formula; symmetry; theory; remark; magnetic moment [μB/atom]; lab value
KZr3O2N2; R3m; r2SCAN; -; 0.00; -
rhombohedral CrCl3; R-3, No. 148; r²SCAN+U+rVV10; the magnetic order is undecided; 0.75; saturation moment per atom 0.75 μB (rhombohedral low-temperature phase, in a saturating field, 2 K, magnetization)
Tl2TaO4; I4/mmm; r2SCAN; the magnetic order is undecided; 0.04; -
RaSi5PN9; Cc; r2SCAN; -; 0.00; -
TaVO5; P4/n, No. 85; r2SCAN; -; 0.00; -
Cs4AsO3; R-3m, No. 166; r²SCAN+rVV10; the magnetic order is undecided; 0.06; -
Zr4Co2As5; P-3m1, No. 164; r2SCAN; -; 0.00; -
HgCdBe3Se5; C222_1, No. 20; r²SCAN+rVV10; -; 0.00; -
PaZr4Ti2MoSe16; C2/m; r²SCAN+rVV10; the magnetic order is undecided; 0.12; -
CaC2-type BaC2; -; r2SCAN; -; 0.00; -
Na2Pb5Cl12; C2/m, No. 12; r²SCAN+rVV10; -; 0.00; -
KCuHfTeSe2; C2/m, No. 12; r2SCAN; -; 0.00; -
RbInO2; R-3m, No. 166; HSE06; -; 0.00; -
YGe15Si2; P-3m1, No. 164; PBEsol; -; 0.00; -
Y3TaO7; Cmcm; r2SCAN; -; 0.00; -
KBeSb; P6_3/mmc, No. 194; HSE06; -; 0.00; -